DFT results

* chalcopyrite CdGeAs2 (I-42d), -3.6% biaxial strain in the (100) plane: HSE calculated direct band gap 0.575 eV; vs observed: unstrained CdGeAs2 (I-42d): band gap = 0.57 eV
* Ir2TiWO8 (Cmm2), +0.5% biaxial strain in the (100) plane: LDA energy relative to the unstrained structure 1.026 meV per atom, half-trace of the in-plane stress tensor (compression negative) 3.088 GPa
* BiInPdNi3 (P-6m2): OFR2 N(E) within ~0.2 eV of E_F 0.773 states/eV per atom
* PbSiCl6 (Fm-3m): HSE formation enthalpy -1.0 eV atom⁻¹
* Bi3SbO2S4 (Cm), at 4.5 GPa: LDA calculated band gap E_g 0.9 eV
* SnIrMnTi (F-43m): MVS conduction-band effective mass 0.63 m0
* TaNb8 (I4/mmm): MACE-MPA-0 (machine-learned potential) average volume per atom 18 Å^3/atom
* CsZn4Bi3 (P4/mmm): r²SCAN (remark: doubtful) N(E) within ~0.2 eV of E_F 0.111 states/eV per atom
* Al6Cu (I4/mmm), -0.75% biaxial strain in the (001) plane: GGA-PBEsol N(E) within ~0.2 eV of E_F 0.363 states/eV per atom, energy relative to the unstrained structure 0.605 meV per atom, half-trace of the in-plane stress tensor (compression negative) -0.927 GPa
* WVS4 (C2/m): rVV10 average volume per atom 18 Å^3/atom
* WTiCSi (R3m), +2.4% biaxial strain in the (0001) plane: HSE calculated band gap E_g 0.0 eV
* Ni9Mn2Hf (I4/mmm), I4/mmm order with 67% unlike pairs: PET-OMat-S (machine-learned potential) average volume per atom 12 Å^3/atom
* Cu3Pt6WMo2 (Cmmm), +1% biaxial strain in the (001) plane: HSE calculated band gap E_g 0.0 eV
* stannite HgCu2GeS4 (I-42m), +2% biaxial strain in the (100) plane: r²SCAN average volume per atom 20 Å^3/atom; vs observed: unstrained HgCu2GeS4 (I-42m): volume = 19.84 Å³/atom (diffraction)
* Ga7As3Bi4 (R3m): PET-OMAD-S (machine-learned potential) lowest zone-center optical phonon frequency (negative if imaginary) 18.95 cm^-1
* GaMo2C (C2/m): r²SCAN minimum distance from Mo to any other atom 2.093 Å
* Pb2Si6C7Ge (R3m), on the lattice of Sn2Si6C7Ge: GGA-PBEsol calculated band gap E_g 0.0 eV
* VHf4SSe9 (P3m1), on the lattice of Hf4ZrSSe9: HSE06+D3(BJ) N(E) within ~0.4 eV of E_F 0.135 states/eV per atom, spin polarization ratio near the Fermi energy 53.85 %, maximum local spin moment 1.752 μ_B
* Hg2Cd4SeTe5 (Cm): HSE formation enthalpy -0.5 eV atom⁻¹
* Al2Mo2La2C (C2/m): r²SCAN formation enthalpy -0.3 eV atom⁻¹
* lead metaantimonate (P-31m): GGA-PBEsol (remark: without LO-TO splitting) ω_max(Γ) 640 cm^-1
* In3AgP2Se2 (P-4m2): MACE-MPA-0 (machine-learned potential) elastic constant C44 21.12 GPa, polycrystalline Poisson's ratio ν (Hill average) 0.346, speed of sound (longitudinal, polycrystalline) 3.837 km s⁻¹, speed of sound (shear waves, polycrystal) 1.861 km s⁻¹, Debye temperature derived from elastic moduli 205.5 K
* Ti3S (P6322): PBEsol+DMFT maximum dynamically screened moment of a d shell in the paramagnetic state 0.136 μ_B, max. d-shell μ_inst 1.670 μ_B
* Pd2Co (Immm), spins parallel: GGA-PBEsol a 2.679 Å, unit-cell parameter b 3.702 Å, unit-cell parameter c 8.083 Å, density 11.26 g/cm³, ⟨d_NN⟩ 2.620 Å